Simulation summary

Ir<sub>2</sub>PdZn<sub>4</sub> intermetallic (I4/mmm, No. 139) by PBEsol -> volume per atom 14.8 Å³/atom
ZrGeO4 (I41/a) by r²SCAN -> bulk modulus K 228 GPa; vs experiment: bulk modulus = 238 GPa (high-pressure angle-dispersive powder X-ray diffraction)
In<sub>4</sub>RhCu intermetallic (I422, No. 97) by HSEsol -> density of states N(E) averaged over approximately E<sub>F</sub> ± 0.2 eV 0.321 states/eV per atom
sodium silver gallium telluride (NaAgGa<sub>2</sub>Te<sub>4</sub>) (I-4, No. 82) by HSE06 -> calculated band gap 1.62 eV
AgHg2GaS4 (I-42m), +2% biaxial strain in the (001) plane, other dimensions held by LDA (remark: without LO-TO splitting) -> top zone-centre optical mode 320 cm^-1
TaIrGe (F-43m) by PET-MAD-S 1.6 (machine-learned potential) -> lowest ω<sub>opt</sub>(Γ) (< 0 if imaginary) 175.8 cm^-1
ordered Al<sub>0.4</sub>Sc<sub>0.6</sub>N (C2/m, No. 12) by LC-ωPBE -> volume per atom 10.1 Å³/atom
zinc blende Sn<sub>0.5</sub>Ge<sub>0.5</sub> by PET-MAD-S 1.6 (machine-learned potential) -> mixing enthalpy (reference states: Ge and Sn, both in space group Fd-3m) 23.69 meV atom⁻¹